First-principles data

According to HSE06 hybrid DFT, the (100) surface plane of BaCdBiF [P4/nmm, tetragonal] (film thickness 9.3 Å) has a surface energy of 0.45 J m⁻².
According to r2SCAN meta-GGA, the (110) surface of B2NP [Pmc21] (5.0 Å film) has an IP of 5.52 eV.
According to r2SCAN meta-GGA, BaOsF6 [R-3] has an a-axis lattice constant of 7.443 Å, a c of 7.174 Å, a crystal density of 6.391 g/cm3, a mean nearest-neighbor separation of 2.055 Å and a minimum nearest-neighbour distance of 1.949 Å. As measured, it has a = 7.329, c = 7.266 Å (single crystal, 100 K, single-crystal X-ray diffraction).
At the WC level, Bi substituting for Mg (site 2 of 2) in Mg2ZnS3 [Cc] (1 in 12) shows a calculated energy of the lowest unoccupied state relative to the highest occupied state of 0.315 eV.
According to DFT (PBEsol), Mg₂Cr₂O₇ [C2/m, monoclinic] has a Debye temperature from elastic constants of 573.5 K.
At the HISS level, the (001) surface plane of RhPt₂ [I4₁/amd, tetragonal] (film thickness 5.8 Å) shows an E_vac − E_F of 5.54 eV.
At the HSE06 hybrid DFT level, the neutral N self-interstitial (Nᵢ) in Sc₃InAl₂N₆ [Pmmm, orthorhombic] (relative to the pure elements, supercell of 48 atoms) (remark: doubtful: it includes the strain energy of another functional's geometry) shows a formation enthalpy of 2.92 eV.
At the DFT-LDA level, I at the Se position (I_Se) in ordered CdSe₀.₄Te₀.₆ [Cm, monoclinic] (1-in-6 replacement) shows a calculated maximum bandgap in the neighbourhood of the Fermi energy of 0.267 eV and a calculated energy of the lowest unoccupied state relative to the highest occupied state of 0.000 eV. Experiment gives undoped CdSe0.4Te0.6 (alloy) a band gap of 1.32 eV (minimum of gap versus composition).